Calculations on Cu5FeSc6O13 (P-6m2) with r2SCAN+U (remark: the magnetic order is undecided) yield a largest atom-resolved magnetic moment of 3.82 Bohr magnetons, a J_s of 0.06 T and an energy change from FM to the most stable non-FM ordering of -258 meV per magnetic atom.
Calculations on La3Re3O11 (Pn-3) with DFT-r2SCAN yield a largest atom-resolved magnetic moment of 0.60 Bohr magnetons, a J_s of 0.00 T, an absolute spin polarisation at the Fermi level of 0.00 % and an energy change from FM to the most stable non-FM ordering of -26 meV per magnetic atom.
Calculations on Sc2Mn3Fe (P6_3/mmc) with DFT-PBEsol yield a largest atom-resolved magnetic moment of 0.96 Bohr magnetons, a J_s of 0.21 T, an absolute spin polarisation at the Fermi level of 0.00 % and an energy change from FM to the most stable non-FM ordering of 34 meV per magnetic atom.
With DFT-r2SCAN, we obtain for TiV2Si (F-43m) a largest atom-resolved magnetic moment of 1.66 Bohr magnetons, a J_s of 0.00 T and an absolute spin polarisation at the Fermi level of 50 %.
As measured, Co3B (Pnma) has an ordered moment of 1.116 μB (for Co, saturation magnetization) and a saturation moment per atom of 0.833 μB (Fe3C type). Calculations on Co3B (Pnma) with DFT-r2SCAN yield a largest atom-resolved magnetic moment of 1.52 Bohr magnetons, a J_s of 1.34 T and an absolute spin polarisation at the Fermi level of 62 %.
Calculations on ZrFe2Co2Si2 (Pnnm) with DFT-r2SCAN yield a largest atom-resolved magnetic moment of 2.64 Bohr magnetons, a J_s of 0.99 T, an absolute spin polarisation at the Fermi level of 15 % and an energy change from FM to the most stable non-FM ordering of 83 meV per magnetic atom.
Calculations on MnAuSi2 (C2/m) with DFT-r2SCAN yield a largest atom-resolved magnetic moment of 1.11 Bohr magnetons, a J_s of 0.00 T, an absolute spin polarisation at the Fermi level of 0.00 % and an energy change from FM to the most stable non-FM ordering of -20 meV per magnetic atom.
With r2SCAN+rVV10, we obtain for MnSc2HfSe6 (I4_1/amd) a largest atom-resolved magnetic moment of 4.22 Bohr magnetons, a J_s of 0.00 T and an energy change from FM to the most stable non-FM ordering of -6 meV per magnetic atom.
With r2SCAN+U, we obtain for PbNi6O8 (Fm-3m) a largest atom-resolved magnetic moment of 1.68 Bohr magnetons, a J_s of 0.00 T and an energy change from FM to the most stable non-FM ordering of -98 meV per magnetic atom.
Calculations on ZrMnFe (Imma) with DFT-r2SCAN yield a largest atom-resolved magnetic moment of 2.85 Bohr magnetons, a J_s of 0.92 T, an absolute spin polarisation at the Fermi level of 20 % and an energy change from FM to the most stable non-FM ordering of 32 meV per magnetic atom.
With r2SCAN+rVV10, we obtain for Mn3RuGaSb5 (R3m) (remark: the magnetic order is undecided) a largest atom-resolved magnetic moment of 4.16 Bohr magnetons, a J_s of 0.00 T, an absolute spin polarisation at the Fermi level of 0.00 % and an energy change from FM to the most stable non-FM ordering of -19 meV per magnetic atom.
Experimentally, YTiO3 (Pnma) has an ordered moment of 0.753 μB (for Ti, 2 K, neutron powder diffraction). Experimentally, YTiO3 (orthorhombic GdFeO3-type perovskite, Pnma) has a saturation moment per atom of 0.168 μB (single crystal, 5 K, SQUID magnetometry). With r2SCAN+U, we obtain for YTiO3 (Cc) (remark: the magnetic order is undecided) a largest atom-resolved magnetic moment of 0.66 Bohr magnetons, a J_s of 0.06 T and an energy change from FM to the most stable non-FM ordering of 0.0 meV per magnetic atom.
With DFT-r2SCAN, we obtain for TiSi2O5 (P-1) a largest atom-resolved magnetic moment of 0.41 Bohr magnetons, a J_s of 0.00 T and an energy change from FM to the most stable non-FM ordering of -38 meV per magnetic atom.
Calculations on Fe2O3·2H2O (C2) with r2SCAN+U+rVV10 yield a largest atom-resolved magnetic moment of 3.68 Bohr magnetons, a J_s of 0.00 T and an energy change from FM to the most stable non-FM ordering of -283 meV per magnetic atom.
Calculations on Mg3MnRu3Sb3O20 (Cmm2) with DFT-r2SCAN yield a largest atom-resolved magnetic moment of 2.33 Bohr magnetons and a J_s of 0.07 T.
With DFT-r2SCAN, we obtain for Eu3Hf3Sb4 (C2/m) (remark: the magnetic order is undecided) a largest atom-resolved magnetic moment of 6.84 Bohr magnetons, a J_s of 0.28 T, an absolute spin polarisation at the Fermi level of 32 % and an energy change from FM to the most stable non-FM ordering of -1 meV per magnetic atom.